Compound, Space group, System, Functional, Remark, Result, experiment
hexagonal beryllium (Be), "P6_3/mmc, hexagonal", -, r2SCANh, -, average volume per atom 8 Å³ per atom, volume = 8.11 Å³/atom (diffraction)
tetragonal InBa3S4Cl, "I4/mcm, tetragonal", -, DFT (PBEsol), -, average volume per atom 27 Å³ per atom, "volume = 27.93 Å³/atom (296 K, diffraction)"
ferroelectric lithium tantalate, -, -, DFT (PBEsol), -, formation energy -2.8 eV/atom, "formation enthalpy = -2.9418 eV/atom (hexagonal, 298 K)"
cubic Rh2Y, "Fd-3m, cubic", -, DFT (PBE), -, cell length a 7.547 Å, a = 7.459 Å (C15 Cu2Mg type)
orthorhombic BaV2O6·H2O, "P2_12_12_1, orthorhombic", -, LAK, -, theoretical band gap 3.6 eV, -
orthorhombic cerium tritelluride (CeTe3), "Cmcm, orthorhombic", -, MS2, -, formation energy -1.1 eV/atom, -
zinc blende cadmium sulfide, "F-43m, cubic", -, DFT (r2SCAN), -, c33 72.7 GPa; c44 25.8 GPa; c66 25.8 GPa, -
1T-ZrS2, P-3m1, -, hybrid DFT (HSE06), -, ε(0) 26, "static permittivity = 34.5 (CdI2 type, in the basal plane, 298 K, from oscillator fit to reflectance, infrared reflectance)"
titanium tin carbide MAX phase, "P6_3/mmc, hexagonal", -, DFT (LDA), -, cell length a 3.113 Å; unit-cell edge length c 13.509 Å, "a = 3.16, c = 13.67 Å (MAX phase)"
monoclinic yttrium chloride (YCl3), "C2/m, monoclinic", -, r2SCAN0, -, "cell length a 6.932 Å; unit-cell parameter b 11.967 Å; unit-cell edge length c 6.589 Å; ∠(a, c) 109.86 °", "a = 6.92, b = 11.94, c = 6.44 Å (diffraction, on the paper's own axes)"
cubic iron monoaluminide (FeAl), "Pm-3m, cubic", -, DFT (PBEsol), -, cell length a 2.845 Å, a = 2.903 Å (CsCl type)
aragonite CaCO3, Pnma, -, DFT (PBEsol), -, average volume per atom 11 Å³ per atom, volume = 11.35 Å³/atom (diffraction)
pyrite-type NiS2, Pa-3, -, HSEsol, -, μ_spin(Ni) 1.46 μB, "ordered moment = 1.17 μB (for Ni, 4.2 K, neutron powder diffraction)"
monoclinic barium azide (Ba(N3)2), "P2_1/m, monoclinic", r2SCAN-D4 optimized structure, DFT (r2SCAN), "of the electrons alone, at long wavelengths", index of refraction (n) 1.72; birefringence magnitude 0.313, -
3R-cuprous chromite, -, -, r2SCAN+rVV10, -, μ_spin(Cr) 2.39 μB, "ordered moment = 2.8 μB (single crystal, for Cr, 5 K, neutron diffraction)"
cubic niobium nitride, -, -, BLYP, -, effective isotropic shear modulus μ 112 GPa; E (polycrystalline average) 296 GPa; orientation-averaged Poisson's ratio 0.324; c11 579 GPa; c12 130 GPa; c13 130 GPa, "shear modulus = 165 GPa (Voigt average of elastic constants measured by neutron scattering), Young's modulus = 360 GPa (cubic, 298 K), Poisson's ratio = 0.26 (sound velocity), C11 = 608 GPa (295 K, neutron scattering), C12 = 134 GPa (295 K, neutron scattering)"
tetragonal ZnNd2BaO5, "I4/mcm, tetragonal", -, DFT (r2SCAN), "of the electrons alone, at long wavelengths", index of refraction (n) 2.11; birefringence magnitude 0.0213, -
triclinic niobium pentabromide (NbBr5), "P-1, triclinic", after r2SCAN+rVV10 structural relaxation, G0W0 from r2SCAN, -, theoretical minimum direct band gap 3.05 eV, -
stannite copper cobalt tin sulfide, -, -, r2SCAN0, -, formation energy -0.7 eV/atom, -
triclinic NaSi3BO8, "P-1, triclinic", -, B3LYP, -, theoretical band gap 7.3 eV, -
chalcopyrite CdGeP2, I-42d, -, DFT (LDA), -, average volume per atom 22 Å³ per atom, volume = 22.15 Å³/atom (diffraction)
Pb4Ga4GeS12, P-421c, -, B3LYP, -, average volume per atom 27 Å³ per atom, "volume = 23.43 Å³/atom (293 K, diffraction)"
chalcopyrite silver gallium selenide, "I-42d, tetragonal", at the r2SCAN geometry, r2SCAN with independent particles and r2SCAN's gap, -, optical dielectric constant 8.00, electronic permittivity = 6.8 (298 K)
Heusler MnRh2Ge, -, -, HSE06+D3, -, μ_spin(Rh) 0.51 μB; μ_spin(Mn) 4.05 μB, -